[MACE-MPA-0 (machine-learned potential)] ZrCo6SiGe5 (P6mm), -1.5% biaxial strain in the (0001) plane: volume per atom = 12.9 Å³/atom
[GFN1-xTB (tight binding)] Sn2SiGe3 (Cm), +1% uniaxial strain along [010]: strain energy E_s = 0.552 meV/atom, tension-positive uniaxial stress = 0.598 GPa
[PET-OMat-S (machine-learned potential)] Sc7YN8 (P2/m): formation enthalpy = -1.92 eV/atom
[PBEsol] GaB2PAs2 (P3m1): electronic DOS in a window of about ±0.2 eV centered on the Fermi energy = 0.143 states/eV per atom, G_VRH = 64.52 GPa, E_Hill = 161.5 GPa, elastic constant C11 = 183.5 GPa, elastic constant C12 = 52.20 GPa, elastic constant C13 = 64.51 GPa
[SevenNet-l3i5 (machine-learned potential)] KLiNb2O6 (R3m), R3m order with 20% unlike pairs: volume per atom = 15.2 Å³/atom
[MACE-MPA-0+D3(BJ) (machine-learned potential)] SnPbY2O6 (R32) (remark: without LO-TO splitting): highest optical phonon frequency at Γ = 616 cm-1
[rVV10] Sn4MoS10 (P-3m1), at 2 GPa: volume per atom = 21.5 Å³/atom
[PBEsol] Ti4NbZr3Si8 (Pmm2), -0.8% biaxial strain in the (001) plane: calculated VBM–CBM gap = 0.00 eV
[PBE] Rh2MnCuF12 (P-1) (remark: not the ground state; doubtful): total magnetic moment per atom = 0.26 μ_B/atom
[PBE] ordered In0.4Ga0.2Al0.4P (Cm), -3% biaxial strain in the (010) plane: longest P bond length in the first coordination shell = 2.529 Å, ε_zz (z normal to the (010) plane) = 2.085 %
[PBE] Sc3Y2N5 (C2/m), -0.75% biaxial strain in the (001) plane: volume per atom = 12.6 Å³/atom
[r2SCAN+D3(BJ)] antifluorite Li2O, +3.6% biaxial strain in the (001) plane: volume per atom = 8.5 Å³/atom; vs expt.: unstrained Li2O (Fm-3m): volume = 8.26 Å³/atom (diffraction)
[PBE] Zr4PtSi3 (Pm): calculated VBM–CBM gap = 0.00 eV
[rev-vdW-DF2] moschelite (HgI) (I4/mmm), +1.5% uniaxial strain along [100], other dimensions held (remark: doubtful): hole effective mass (harmonic mean over directions) = 0.577 m0
[MEAM (force field)] rock-salt TiC (Fm-3m), +2% uniaxial strain along [001], other dimensions held: lowest q = 0 optical phonon frequency ν_opt (minus sign if imaginary) = 664.1 cm-1
[MACE-MPA-0 (machine-learned potential)] Pb2SeTe (Pmc21), +1.5% biaxial strain in the (100) plane: volume per atom = 34.4 Å³/atom